DFT results

Within SevenNet-0 (machine-learned potential), trigonal KAsSeO6 (P312) is found to have a volume of 14.1 Å³/atom.
monoclinic Ta2SnTe6 (C2/m) was studied in BEEF-vdW, where its volume equals 30.9 Å³/atom.
tetragonal TaZn (P4/nmm) was studied in HSE03, where its volume equals 17.0 Å³/atom.
Ga2AlInAs2Sb2 (C2/m) was studied in PBEsol, where its volume equals 27.5 Å³/atom.
Within r2SCAN, orthorhombic WMo2Ge6 (Fmmm) is found to have a volume of 15.1 Å³/atom.
Within PBEsol, tetragonal InAl2As2Sb (I-4m2) is found to have a volume of 26.6 Å³/atom.
Mn2Co4AlSi (C2/m) was studied in HSE06, where its volume equals 11.4 Å³/atom.
Within rev-vdW-DF2, Sb2Te3Se2 (Cm) (remark: doubtful) is found to have a volume of 32.9 Å³/atom.
Sc3ZnO (Pm-3m) was studied in r2SCAN+D3(BJ), where its volume equals 16.1 Å³/atom.
Within BEEF-vdW, orthorhombic Hf2RePt (Cmmm) is found to have a volume of 18.0 Å³/atom.
tetragonal NbMoCr2C2 (P4mm) was studied in HISS, where its volume equals 10.9 Å³/atom.
orthorhombic AuCd2GaO4 (Aem2) was studied in r2SCAN, where its volume equals 15.1 Å³/atom.
triclinic Al3GaGe4O14 (P1) was studied in r2SCAN, where its volume equals 11.6 Å³/atom.
When KEuPdO3 (C2/m) is measured, the volume is 15.13 Å³/atom (294 K, diffraction). Within SevenNet-0 (machine-learned potential), monoclinic KEuPdO3 (C2/m) is found to have a volume of 16.0 Å³/atom.
monoclinic InBiS (C2/m) was studied in r2SCAN+D3(BJ)+SOC, where its volume equals 29.9 Å³/atom.
Within PET-OMat-S (machine-learned potential), orthorhombic CdZnO2 (Cmc21) is found to have a volume of 13.6 Å³/atom.